Formula  Space group  Case  Theory  Remark  Result  experimental value
Cd2GeSe4  I-4, tetragonal  -  PET-MAD-S 1.6 (machine-learned potential)  -  frequency of the lowest Γ-point optical mode (negative values denote imaginary frequencies) 54.18 cm⁻¹  -
SeOF2  P21/m  -  PET-OMat-S+D3(BJ) (machine-learned potential)  -  volume per atom 17.2 A^3/atom  SeOF2 (Pca21): volume 16.44 Å³/atom (diffraction)
SnCdSeTe  P4mm, tetragonal  -  HISS  -  DOS within ~0.2 eV of E_F 0.104 states/eV per atom  -
MoNb2CN2  I4/mmm, tetragonal  -  DFT (LDA)  -  DOS within ~0.2 eV of E_F 0.560 states/eV per atom  -
Mg2Cd4ZnSe7  R3m  -  DFT (r2SCAN)  -  frequency of the lowest Γ-point optical mode (negative values denote imaginary frequencies) 20.78 cm⁻¹; mean κ_lat (T = 300 K) 5.164 W/mK; κ_L (⊥ c, 300 K) 5.611 W/mK; c-axis lattice thermal conductivity at 300 K 4.271 W/mK; orientation-averaged phonon thermal conductivity at 300 K for isotopically pure material 5.314 W/mK  -
Ni4AgSb  C2/m, monoclinic  -  hybrid DFT (HSE06)  without LO-TO splitting  highest-frequency Γ mode without LO–TO splitting 240 cm⁻¹  -
Sc4TiVNi6  C2/m, monoclinic  on the lattice of Sc4TiVPd6  PET-OMat-S (machine-learned potential)  -  frequency of the lowest Γ-point optical mode (negative values denote imaginary frequencies) -65.58 cm⁻¹  -
RbKO  F-43m, cubic  -  DFT-PBEsol  -  G_H 10.14 GPa; VRH-averaged elastic modulus E 27.21 GPa; elastic modulus C11 64.07 GPa; elastic modulus C12 11.16 GPa; elastic modulus C44 4.63 GPa  -
In5P3As2  I-4m2, tetragonal  -  GFN1-xTB (tight binding)  -  frequency of the lowest Γ-point optical mode (negative values denote imaginary frequencies) 30.33 cm⁻¹  -
Al2CS  P-4m2  -  hybrid DFT (HSE06)  -  calculated direct gap E_g,dir 2.297 eV  -
CdGa4P4S  R3m, rhombohedral  -  PET-OMAD-S (machine-learned potential)  -  elastic modulus C44 33.61 GPa; polycrystalline Poisson's ratio ν (Hill average) 0.277; polycrystalline longitudinal elastic wave velocity v_l 5.394 km/s; transverse wave speed c_T in a polycrystalline solid 2.994 km/s; Debye characteristic temperature from elastic data 360.4 K  -
Pd5SnSe2  I4/mmm, tetragonal  -  optB88-vdW  doubtful: it includes the strain energy of another functional's geometry  ΔE_f -0.35 eV per atom  -